ordered GeS0.2Se0.6Te0.2 (R3m, No. 160), P = 6 GPa | r2SCAN (remark: without LO-TO splitting) | highest-frequency Γ mode without LO–TO splitting 258 cm⁻¹
NaAgCl6 (R-3, No. 148) | PBEsol (remark: without LO-TO splitting) | highest-frequency Γ mode without LO–TO splitting 312 cm⁻¹
PbMg3SeTe3 (P3m1), on the lattice of HgMg3SeTe3 | PET-MAD-S 1.6 (machine-learned potential) (remark: without LO-TO splitting) | highest-frequency Γ mode without LO–TO splitting 314 cm⁻¹
ordered Ga0.2Al0.8P0.2Sb0.8 (R3m, No. 160), (0001)-plane biaxial strain: +1% | MACE-MPA-0 (machine-learned potential) (remark: without LO-TO splitting) | highest-frequency Γ mode without LO–TO splitting 381 cm⁻¹
ZrTiSb2O (C2/m, No. 12) | r2SCAN (remark: without LO-TO splitting) | highest-frequency Γ mode without LO–TO splitting 689 cm⁻¹
BaSrCa2Zn (P4/mmm, No. 123) | PBEsol (remark: without LO-TO splitting) | highest-frequency Γ mode without LO–TO splitting 200 cm⁻¹
GeTiO3 (R-3, No. 148) | PBEsol (remark: without LO-TO splitting) | highest-frequency Γ mode without LO–TO splitting 676 cm⁻¹
Mg2FeH6 (Fm-3m), at 20 GPa | PET-OMAD-S (machine-learned potential) (remark: without LO-TO splitting) | highest-frequency Γ mode without LO–TO splitting 2061 cm⁻¹ [experiment: Mg2FeH6 (Fm-3m) at ambient pressure: highest zone-centre phonon = 1873 cm⁻¹ (Raman and inelastic neutron scattering)]
LuTaS4 (C2/c), +1.5% uniaxial strain along [001], other dimensions held | PBEsol (remark: without LO-TO splitting) | highest-frequency Γ mode without LO–TO splitting 426 cm⁻¹
MnIrCoGe (F-43m, No. 216), P = 3 GPa | PBEsol (remark: without LO-TO splitting) | highest-frequency Γ mode without LO–TO splitting 257 cm⁻¹
La2Y2Sn2O (I4/mmm, No. 139) | SevenNet-l3i5 (machine-learned potential) (remark: without LO-TO splitting) | highest-frequency Γ mode without LO–TO splitting 276 cm⁻¹
NbGa (Cmcm, No. 63) | HSEsol (remark: without LO-TO splitting) | highest-frequency Γ mode without LO–TO splitting 312 cm⁻¹
ordered Hg0.2Zn0.8S0.2Se0.8 (R3m, No. 160), (10-10)-plane biaxial strain: +1%, cell clamped out of plane | HSE06 (remark: without LO-TO splitting) | highest-frequency Γ mode without LO–TO splitting 307 cm⁻¹
CrIr3 (Pm-3m), -1.5% biaxial strain in the (110) plane | r2SCAN (remark: without LO-TO splitting) | highest-frequency Γ mode without LO–TO splitting 221 cm⁻¹
ZrGaAl (Pmma, No. 51) | PBEsol (remark: doubtful: it relaxed to a cell whose proportions differ from the given one's by over 8%; without LO-TO splitting) | highest-frequency Γ mode without LO–TO splitting 455 cm⁻¹
1T-tantalum disulphide | LDA (remark: without LO-TO splitting) | highest-frequency Γ mode without LO–TO splitting 385 cm⁻¹ [experiment: TaS2 (2H, P63/mmc): highest zone-centre phonon = 404 cm⁻¹ (single crystal, 300 K, Raman spectroscopy)]
NSe2O (P-1, No. 2) | r²SCAN+D3(BJ) (remark: without LO-TO splitting) | highest-frequency Γ mode without LO–TO splitting 858 cm⁻¹
KHgF (P4/nmm, No. 129) | PET-MAD-S 1.6 (machine-learned potential) (remark: without LO-TO splitting) | highest-frequency Γ mode without LO–TO splitting 224 cm⁻¹
Al3TiRh4 (P4/mmm, No. 123) | HSE06 (remark: without LO-TO splitting) | highest-frequency Γ mode without LO–TO splitting 385 cm⁻¹
YRhF6 (R-3) | PBEsol (remark: without LO-TO splitting) | highest-frequency Γ mode without LO–TO splitting 621 cm⁻¹
WC-type tantalum(IV) carbide (P-6m2, No. 187), +1.12% shear deformation between [11-20] and [1-100] | HSE06 (remark: without LO-TO splitting) | highest-frequency Γ mode without LO–TO splitting 514 cm⁻¹
ScCuSe2 (P-421m, No. 113) | r²SCAN+D3(BJ) (remark: without LO-TO splitting) | highest-frequency Γ mode without LO–TO splitting 260 cm⁻¹
MgPd5 (Cmmm), +1.2% biaxial strain in the (001) plane | PBEsol (remark: without LO-TO splitting) | highest-frequency Γ mode without LO–TO splitting 269 cm⁻¹
V2Ni (Fmmm), +2% biaxial strain in the (010) plane, other dimensions held | MEAM (force field) (remark: doubtful: it relaxed to a cell whose proportions differ from the given one's by over 8%; without LO-TO splitting) | highest-frequency Γ mode without LO–TO splitting 309 cm⁻¹